DFT results

Crystal, Symmetry, lab value, Method, Remark, Result
intermetallic Fe8Ir, I4/mmm, -, r2SCAN, -, mean ε2 of the transitions between bands from 800 to 2500 nm 34.0; mean absorption of a small sphere in water from 700 to 1350 nm 5.2 μm² per μm³; mean absorption of a small sphere in water from 400 to 700 nm 14.2 μm² per μm³
magnesium rhodium boride Mg3Rh4B2, P2/m, -, r2SCAN, -, magnetic moment 0.00 μB per atom
yttrium molybdenum oxide Y2Mo4O15, P2_1/c, -, r2SCAN, -, bulk modulus 47 GPa
DySbTe3, R3m, -, HSE06+D3, -, density 7.18 g/cm³; energy above competing phases 64 meV/atom
chromium vanadium molybdenum oxide CrVMoO7, P-1, -, "r2SCAN+U, with HSE06's ε∞", -, "highest vibration at Γ, with the longitudinal shift 1041 cm⁻¹"
Sr2GeSe2S2, Ama2, -, "PBEsol, with HSE06's band energies", not converged, "hole mobility from full matrix elements, along the best axis 13 cm²/(V s)"
LaYMn4Si4, P4/mmm, -, r2SCAN, -, density 5.26 g/cm³; energy above competing phases 4 meV/atom; cohesive energy 4.59 eV/atom; states at Fermi level 0.53 per eV per atom
intermetallic BaZnSn, P6_3/mmc, volume 31.37 Å³/atom (diffraction), r2SCAN, -, volume 31.7 Å³ per atom
intermetallic CoPt2Al4, R-3m, -, PBEsol, -, shear modulus 84 GPa; Young's modulus 217 GPa
rhombohedral Bi2Se3, R-3m, "density 7.5 g/cm³ (hexagonal, 298 K), cohesive energy 2.62 eV per atom (heats of formation)", r2SCAN+rVV10, -, density 7.46 g/cm³; energy above competing phases -73 meV/atom; cohesive energy 3.06 eV/atom
intermetallic Na2AuBi, Cmcm, -, rev-vdW-DF2, -, theoretical band gap 0.32 eV
SiSeS, P2_1/c, -, G₀W₀@r2SCAN (with r2SCAN's spin-orbit coupling added), -, theoretical least direct gap by G0W0 with spin-orbit coupling 4.50 eV; theoretical excess of the least direct gap over the band gap by G0W0 with spin-orbit coupling 0.05 eV
nickel zinc silicide Ni3ZnSi2, P1, -, r2SCAN, -, shear modulus 78 GPa; Young's modulus 205 GPa
thorium germanide ThGe, Fm-3m, "density 9.17 g/cm³ (NaCl type, X-ray)", r2SCAN, -, density 8.95 g/cm³; energy above competing phases -157 meV/atom; cohesive energy 5.81 eV/atom; states at Fermi level 0.23 per eV per atom
intermetallic Ho4PdZn3, P4/mmm, -, r2SCAN, -, volume 21.6 Å³ per atom
SrMgBi2, I4/mmm, -, r2SCAN, -, volume 32.2 Å³ per atom